{"compound": "YAl2InO6", "space_group": "R-3", "method": "DFT (r2SCAN)", "computed band gap [eV]": 4.54}
{"compound": "body-centered cubic sulfur hexafluoride", "method": "HSE06+D3", "remark": "doubtful: two programs disagree under rev-vdW-DF2", "average volume per atom [Å^3/atom]": 13.7, "expt.": "SF6 (C2/m): volume = 12.64 Å³/atom (diffraction)"}
{"compound": "ZrNbF6", "space_group": "Fm-3m", "method": "SevenNet-l3i5 (machine-learned potential)", "K0 [GPa]": 86}
{"compound": "HfPd", "space_group": "P21/m", "method": "HSE12s", "computed band gap [eV]": 0.00}
{"compound": "ScBi3S6", "space_group": "R-3", "method": "SOGGA", "E_f [eV/atom]": -0.72}
{"compound": "In2N", "space_group": "R-3m", "method": "HSE06+D3(BJ)", "frequency of the lowest Γ-point optical mode (negative values denote imaginary frequencies) [cm^-1]": 41.05}
{"compound": "K2CaZnSTe2", "space_group": "Cm", "method": "DFT (r2SCAN)", "d_avg (Ca site to first-shell neighbours) [Å]": 2.613}
{"compound": "Hf2WCu", "space_group": "P4/mmm", "method": "DFT (PBEsol)", "E_f [eV/atom]": -0.05}
{"compound": "AgZnInS3", "space_group": "Cm", "method": "PET-OMAD-S (machine-learned potential)", "GH [GPa]": 19.73, "Hill-averaged Young's modulus [GPa]": 53.75, "Poisson's ratio νH in the Hill approximation": 0.362, "aggregate compressional wave velocity VP [km/s]": 4.366, "polycrystalline shear wave velocity [km/s]": 2.030, "θD from the mean sound velocity [K]": 242.2}
{"compound": "MgCdInBi", "space_group": "Pmmm", "system": "[001] axis strained uniaxially by -2.4%", "method": "DFT (r2SCAN)", "longest Cd bond length in the first coordination shell [Å]": 3.419}
{"compound": "Zr6AgGa", "space_group": "Pm-3", "method": "WC", "computed band gap [eV]": 0.00}
{"compound": "ordered FeAl0.5Ga1.5O4", "space_group": "R-3m", "method": "DFT (PBEsol)", "remark": "not the ground state", "net magnetization [Bohr magnetons per atom]": 0.57}
{"compound": "HfNb3Sn2", "space_group": "Amm2", "method": "optB88-vdW", "remark": "doubtful: it includes the strain energy of another functional's geometry", "E_f [eV/atom]": -0.11}
{"compound": "MgAu2O4", "space_group": "I41/a", "method": "DFT (r2SCAN)", "volumetric mass density [g/cm3]": 9.664, "average distance from each atom to its closest neighbor [Å]": 2.024, "unit cell dimension a [Å]": 5.697, "c [Å]": 10.21, "average of the 8 shortest interatomic distances from the Mg site [Å]": 2.377}
{"compound": "CSi3", "space_group": "P-6m2", "system": "biaxial ε∥ = +2.25%, (0001) plane", "method": "PET-OMat-S (machine-learned potential)", "average volume per atom [Å^3/atom]": 15.3}
{"compound": "Ga2AlAs3", "space_group": "P3m1", "method": "DFT (PBEsol)", "average volume per atom [Å^3/atom]": 22.8}
{"compound": "ordered Sn0.4Si0.1Ge0.5", "space_group": "Imm2", "system": "biaxial ε∥ = -3%, (010) plane", "method": "GFN1-xTB (tight binding)", "average volume per atom [Å^3/atom]": 26.4}
{"compound": "CsPSSe2", "space_group": "Immm", "system": "[100] axis strained uniaxially by +0.8%", "method": "DFT (r2SCAN)", "E_strained − E_unstrained [meV per atom]": 0.169, "uniaxial stress σ (positive in tension) [GPa]": 0.192}
{"compound": "Mg2Bi2O7", "space_group": "C2/m", "method": "DFT (r2SCAN)", "E_f [eV/atom]": -1.49}
{"compound": "ScInSe2", "space_group": "R3m", "method": "hybrid DFT (HSE06)", "E_f [eV/atom]": -1.34}
{"compound": "PtNiGe2Si2", "space_group": "R-3m", "system": "[0001] axis strained uniaxially by +2.4%", "method": "DFT (r2SCAN)", "unit cell dimension a [Å]": 4.019, "c [Å]": 20.27, "volumetric mass density [g/cm3]": 7.997, "average distance from each atom to its closest neighbor [Å]": 2.451, "smallest first-neighbour distance of silicon [Å]": 2.432, "longest Si bond length in the first coordination shell [Å]": 2.506}
{"compound": "CuAgZnSiTe4", "space_group": "I-4", "method": "DFT (PBEsol)", "remark": "doubtful: the gap is so narrow that the bands may be crossed or inverted", "computed band gap [eV]": 0.11}
{"compound": "ZnHfO3", "space_group": "R3c", "system": "[1-100] axis strained uniaxially by +1.5%", "method": "HSE06+BSE", "RI at 589 nm (incl. excitons)": 2.176}
{"compound": "ordered Hg0.5Zn0.5SnAs2", "space_group": "I-4", "method": "PET-OMAD-S (machine-learned potential)", "K0 [GPa]": 56}
{"compound": "ordered ZrTiAs0.5Sb0.5", "space_group": "I4mm", "method": "WC", "DOS near EF (about ±0.2 eV) [states/eV per atom]": 0.602}
{"compound": "HfTiRuZn", "space_group": "I4/mmm", "method": "HISS", "frequency of the lowest Γ-point optical mode (negative values denote imaginary frequencies) [cm^-1]": 112.4}
{"compound": "Sc2Te2Se", "space_group": "Cc", "system": "+1.5% [010]/[001] shear strain", "method": "DFT (r2SCAN)", "computed band gap [eV]": 0.78}
{"compound": "Mg2HgZnTe4", "space_group": "P-4m2", "method": "optB88-vdW", "average volume per atom [Å^3/atom]": 33.1}
{"compound": "Sr2HfAlO6", "space_group": "Fm-3m", "method": "DFT (PBEsol)", "Poisson's ratio νH in the Hill approximation": 0.267, "aggregate compressional wave velocity VP [km/s]": 6.648, "polycrystalline shear wave velocity [km/s]": 3.748, "θD from the mean sound velocity [K]": 538.4}
{"compound": "CaAl2C2", "space_group": "P-3m1", "method": "MACE-MPA-0 (machine-learned potential)", "frequency of the lowest Γ-point optical mode (negative values denote imaginary frequencies) [cm^-1]": 153.3}
{"compound": "Al5P2As2Sb", "space_group": "R3m", "system": "at 3 GPa", "method": "DFT (PBEsol)", "average volume per atom [Å^3/atom]": 22.1}
{"compound": "rock-salt TiC", "space_group": "Fm-3m", "method": "DFT (r2SCAN)", "remark": "without LO-TO splitting", "highest-frequency Γ mode without LO–TO splitting [cm^-1]": 509}